Computed values

compound  symmetry  system  observed  functional  remark  result
orthorhombic SrPtO3  Cmcm, orthorhombic  neutral H at an interstitial site, 30-atom cell  -  r2SCAN  -  maximum atomic displacement in the host lattice 0.240 Å
(110)-oriented tetragonal ScAg4 surface  I4/m, tetragonal  9.2 Å film  -  AM05  -  mean density of states in a window of roughly ±0.2 eV centred on EF 0.578 states/eV per atom
hexagonal Mg2LaZn3  P6/mmm, hexagonal  Hg dopant on a Zn site, 1 in 18  -  HSE06  -  mean density of states in a window of roughly ±0.4 eV centred on EF 0.358 states/eV per atom
triclinic Na4CoO4  P-1, triclinic  Cl dopant on an O site (site 4 of 4), 1 in 16  -  r2SCAN+rVV10  not the ground state  energy of substitution 0.26 eV
FePt2Ga  I4/mmm  neutral Pt vacancy, 32-atom cell  -  r2SCAN  -  mean outward relaxation of the nearest neighbours around the defect -0.041 Å; maximum atomic displacement in the host lattice 0.150 Å
tetragonal Hf5Bi4  I4/m, tetragonal  neutral missing Hf atom (13-fold site), 27-atom cell, Bi-rich  -  MACE-MPA-0 (machine-learned potential)  -  ΔEf 1.06 eV
rhombohedral CuZn2GaSe4  R3m, rhombohedral  neutral missing Se atom (next to 1 Ga and 3 Zn), 32-atom cell  -  PBEsol  -  mean density of states in a window of roughly ±0.4 eV centred on EF 0.202 states/eV per atom
Mg2Rh3Ge2  R-3m  neutral Ge vacancy, 28-atom cell  -  PBEsol  -  mean density of states in a window of roughly ±0.4 eV centred on EF 0.455 states/eV per atom
(10-10)-oriented trigonal indium(I) sulfide surface  P31m, trigonal  11.4 Å film  -  HSE06  -  computed band gap Eg 0.28 eV
monoclinic potassium hexabromoosmate(IV)  C2/m, monoclinic  -  K2OsBr6 (Fm-3m): volume = 30.35 Å³/atom (diffraction)  PET-OMat-S (machine-learned potential)  -  mean atomic volume 32.9 Å^3/atom
cubic TiTaMoRh  F-43m, cubic  Cr dopant on a Mo site, 1 in 8  -  HSE06  -  mean density of states in a window of roughly ±0.4 eV centred on EF 0.331 states/eV per atom
(001)-oriented tetragonal Ta8Au surface  I4/mmm, tetragonal  6.8 Å film  -  r2SCAN  -  mean density of states in a window of roughly ±0.2 eV centred on EF 1.027 states/eV per atom
Nb2WMo3  Cmmm  -  -  vdW-DF3-opt2  -  computed band gap Eg 0.00 eV
LaAg2Zn  -  (11-20) thin film, about 11 Å thick (on the ordered crystal's own axes), with Cu for the outermost Ag  -  HSE06  -  work function φ 3.35 eV
TaWS3Te  P1  -  -  HSE06  -  mean density of states in a window of roughly ±0.4 eV centred on EF 0.330 states/eV per atom
tetragonal Pt3Cu2Al3  P4mm, tetragonal  neutral H at an interstitial site, 32-atom cell, from the pure elements  -  PBEsol  -  ΔEf 0.32 eV